DFT results

Formula	Space group	Functional	Remark	Cell volume per atom [Å^3/atom]	experiment
ordered Al$_{0.75}$Ga$_{0.25}$P	P$\bar{4}$3m, No. 215	DFT-LDA	-	20	-
Ga8Te3Se3S2	Pm	r2SCAN+D3(BJ)	-	26	-
Cd$_{2}$ZnS$_{3}$	F222, No. 22	DFT (PBEsol)	-	23	-
rocksalt GaAs	-	SCAN	-	19	GaAs (F-43m): volume = 22.59 Å³/atom (diffraction)
ZnCdP$_{2}$O$_{7}$	C2, No. 5	DFT (PBE)	-	12	-
ordered Al$_{0.25}$Sc$_{0.5}$In$_{0.125}$Ga$_{0.125}$N	Cmmm, No. 65	SevenNet-l3i5 (machine-learned potential)	-	11	-
MnFePt$_{6}$	Fm$\bar{3}$m, No. 225	PET-OMat-S (machine-learned potential)	not the ground state	15	-
ordered Li$_{2}$TiSi$_{0.5}$Ge$_{0.5}$O$_{5}$	P$\bar{4}$m2, No. 115	MACE-MPA-0 (machine-learned potential)	-	11	-
LaSc	P4/mmm, No. 123	DFT-LDA	-	27	-
ordered CuAl$_{0.5}$Ga$_{0.5}$S$_{2}$	I$\bar{4}$, No. 82	PBE+D3(BJ)	-	18	-
wurtzite InSb	P6$_{3}$mc, No. 186	DFT (PBE)	-	37	InSb (F-43m): volume = 33.98 Å³/atom (diffraction)
Cs$_{2}$PdHgI$_{6}$	I4/mmm, No. 139	DFT (PBE)	-	45	-